{"compound": "V2Cr2C3", "space_group": "C2/m, no. 12", "system": "+0.5% biaxial strain parallel to (001)", "method": "GGA-PBEsol", "calculated band gap [eV]": 0.00}
{"compound": "tetragonal chromium monoboride", "system": "at a pressure of 5 GPa", "measured": "CrB (Cmcm) at ambient pressure: volume 8.50 Å³/atom (diffraction)", "method": "r²SCAN", "volume [Å³ per atom]": 8.1}